HSEsol predicts that MoSTe (space group R3m) ((0001)-plane biaxial strain: +2.4%, cell clamped out of plane) has a theoretical energy gap of 0.8 eV.
PBE predicts that Mg3CdZn2O6 (space group P3m1) (-2% (0001) biaxial strain) has an energy difference ΔE with respect to the unstrained lattice of 6.009 meV per atom and a mean in-plane stress σ∥ (positive = tensile) of -3.725 GPa.
PET-MAD-S 1.6 (machine-learned potential) predicts that indium(III) fluoride (space group Pm-3m) has a lowest q = 0 optical phonon frequency ν_opt (minus sign if imaginary) of 119.1 1/cm.
MACE-MPA-0 (machine-learned potential) gives ZrFe6Ge6 (space group P6/mmm) (-1.2% (11-20) biaxial strain) an average volume per atom of 14 A^3/atom. In the lab, unstrained ZrFe6Ge6 (P6/mmm) shows a volume of 13.59 Å³/atom (diffraction).
GFN1-xTB (tight binding) gives TaSi4C5 (space group P3m1) a mean density of states in a window of roughly ±0.2 eV centred on EF of 0.323 states/eV per atom, a Hill shear modulus of 96.02 GPa, a Young's modulus E in the Hill approximation of 245.4 GPa, a C11 of 341.6 GPa, a C12 of 119.7 GPa and a C13 of 88.89 GPa.
r2SCAN gives HgZnSeTe (space group R3m) (uniaxial [11-20] strain of +2%) a lowest q = 0 optical phonon frequency ν_opt (minus sign if imaginary) of 28.48 1/cm.
LDA gives Li8TiO6 (space group P63cm) a B0 of 85 GPa.
PBE gives TaTiCSn (space group Pmm2) (pressure: 10 GPa) an a of 2.961 Å, a unit-cell parameter b of 3.047 Å, a lattice parameter c of 7.545 Å, a theoretical density of 8.769 g/cc, a mean NN distance of 2.206 Å and a mean distance d_avg of the 2 nearest atoms from the Ti site of 1.943 Å.